Q: What does GGA-PBE give for trigonal ordered CdS0.5Se0.5 (P3m1, trigonal) (under biaxial strain of -1.5% in the (0001) plane) (remark: without LO-TO splitting)?
A: The highest Γ-point phonon frequency is 252 cm⁻¹.

Q: What does GGA-PBEsol give for a free-standing 2D crystal of GaN?
A: The harmonic average of the effective mass of holes over crystal directions is 1.187 m₀.

Task: estimate the GGA-PBEsol result for Al8BC5 (R-3m) (+0.8% uniaxial strain along [0001]).
Answer: ΔE vs. the undeformed cell 0.638 meV per atom and uniaxial normal stress (compression negative) 2.215 GPa

As measured, NbP (I41md) has a highest zone-centre phonon of 391 cm⁻¹ (single crystal, Raman at room temperature).
Q: What does optB88-vdW give for NbP (P-6m2) (remark: without LO-TO splitting)?
A: The highest Γ-point phonon frequency is 352 cm⁻¹.